According to PBE+D4, rock salt NaBr (#225) (pressure: 4 GPa) has a harmonic average of the effective mass of holes over crystal directions of 0.868 m_e.
At the optB86b-vdW level, ScInN2 (#160) shows a harmonic average of the effective mass of holes over crystal directions of 0.940 m_e.
According to PBE+D3(BJ), NaCl-type AgCl (pressure: 4 GPa) has a harmonic average of the effective mass of holes over crystal directions of 0.637 m_e.
At the mBJ level, Ca2PI (#166) (biaxial ε_∥ = -2.4%, (11-20) plane) shows a harmonic average of the effective mass of holes over crystal directions of 0.870 m_e.
According to DFT (r2SCAN), Rb2Te (#225) (fixed Rb2Se cell) (remark: doubtful) has a harmonic average of the effective mass of holes over crystal directions of 1.908 m_e.
According to PBE+D3, Zn3MgSe4 (#8) has a harmonic average of the effective mass of holes over crystal directions of 0.317 m_e and an energy of mixing ΔE_mix (reference states: ZnSe and MgSe, both in space group P63mc) of 7.736 meV atom⁻¹.
At the RPBE+D3 level, zinc blende BeTe (uniaxial strain ∥ [111]: -2%) shows a harmonic average of the effective mass of holes over crystal directions of 0.275 m_e.
At the DFT-PBEsol level, LaKS2 (#166) shows a harmonic average of the effective mass of holes over crystal directions of 0.760 m_e, a Hill shear modulus of 23.93 GPa, an E_Hill of 59.96 GPa, an elastic stiffness constant C11 of 84.68 GPa and an elastic stiffness constant C12 of 26.12 GPa.
According to DFT-PBEsol, Cd2MgTe3 (#119) has a harmonic average of the effective mass of holes over crystal directions of 0.231 m_e.
According to DFT (r2SCAN), SrK2C2O6 (#166) (remark: doubtful) has a harmonic average of the effective mass of holes over crystal directions of 2.620 m_e.
According to DFT-PBE, Ruddlesden-Popper TiSr2O4 (biaxial ε_∥ = -3%, (001) plane) has a harmonic average of the effective mass of holes over crystal directions of 1.399 m_e.
At the PBEsol+D3(BJ) level, chalcopyrite GaCuTe2 shows a harmonic average of the effective mass of holes over crystal directions of 0.117 m_e. As measured, GaCuTe2 (I-42d) has a hole mass of 0.65 m_e (powder, doped, 300 K, density-of-states mass from measured Seebeck and Hall data).